Calculated properties

BaSn(OH)6 (P21/c); r2SCAN; max. phonon frequency 3784 1/cm; DOS-weighted average phonon frequency ω_av 900 1/cm; θ_D (from mean phonon frequency) 1727 K; largest phonon band gap 2121 1/cm; zero-point energy correction 167.4 meV atom⁻¹; specific heat at constant volume at 298 K 0.561 J/g·K
double perovskite La₂NiTiO₆; r2SCAN+U; max. phonon frequency 710 1/cm; DOS-weighted average phonon frequency ω_av 317 1/cm; θ_D (from mean phonon frequency) 608 K; largest phonon band gap 75 1/cm; zero-point energy correction 58.9 meV atom⁻¹; specific heat at constant volume at 298 K 0.418 J/g·K
Rh₃InSnSe₂ (No. 166); r2SCAN; max. phonon frequency 297 1/cm; DOS-weighted average phonon frequency ω_av 147 1/cm; θ_D (from mean phonon frequency) 282 K; largest phonon band gap 0 1/cm; zero-point energy correction 27.3 meV atom⁻¹; specific heat at constant volume at 298 K 0.237 J/g·K
Ga(SO₄)F (No. 2); r2SCAN; max. phonon frequency 1269 1/cm; highest zone-centre LO frequency 1269 1/cm; DOS-weighted average phonon frequency ω_av 491 1/cm; θ_D (from mean phonon frequency) 941 K; largest phonon band gap 374 1/cm; zero-point energy correction 91.3 meV atom⁻¹
Pb2HgCrO6 (P-1); r2SCAN+rVV10; max. phonon frequency 943 1/cm; highest zone-centre LO frequency 943 1/cm; DOS-weighted average phonon frequency ω_av 309 1/cm; θ_D (from mean phonon frequency) 593 K; largest phonon band gap 199 1/cm; zero-point energy correction 57.5 meV atom⁻¹
yttrium(III) fluoride (No. 165); r2SCAN; max. phonon frequency 503 1/cm; highest zone-centre LO frequency 503 1/cm; DOS-weighted average phonon frequency ω_av 273 1/cm; θ_D (from mean phonon frequency) 525 K; largest phonon band gap 13 1/cm; zero-point energy correction 50.9 meV atom⁻¹
kagome-staircase nickel orthovanadate; r2SCAN+U; max. phonon frequency 928 1/cm; highest zone-centre LO frequency 928 1/cm; DOS-weighted average phonon frequency ω_av 394 1/cm; θ_D (from mean phonon frequency) 755 K; largest phonon band gap 154 1/cm; zero-point energy correction 73.2 meV atom⁻¹
skutterudite cobalt triarsenide (No. 204); r2SCAN (remark: may be too low, without LO-TO splitting); max. phonon frequency 327 1/cm
SrSn4 (Cmcm); r2SCAN; max. phonon frequency 154 1/cm; DOS-weighted average phonon frequency ω_av 83 1/cm; θ_D (from mean phonon frequency) 159 K; largest phonon band gap 13 1/cm; zero-point energy correction 15.4 meV atom⁻¹; specific heat at constant volume at 298 K 0.218 J/g·K [experiment: Debye temperature 170 K (roughly, from the low-temperature heat capacity, on a single crystal)]
C₃H₉AlCl₃P (No. 11); r2SCAN+rVV10; max. phonon frequency 3141 1/cm; DOS-weighted average phonon frequency ω_av 1033 1/cm; θ_D (from mean phonon frequency) 1982 K; largest phonon band gap 1559 1/cm; zero-point energy correction 192.2 meV atom⁻¹; specific heat at constant volume at 298 K 0.991 J/g·K
Ba5Rh2O9 (P321); r2SCAN (remark: may be too low, without LO-TO splitting); max. phonon frequency 593 1/cm
MgGa₂I₈ (No. 12); r2SCAN+rVV10; max. phonon frequency 258 1/cm; highest zone-centre LO frequency 253 1/cm; DOS-weighted average phonon frequency ω_av 104 1/cm; θ_D (from mean phonon frequency) 199 K; largest phonon band gap 29 1/cm; zero-point energy correction 19.3 meV atom⁻¹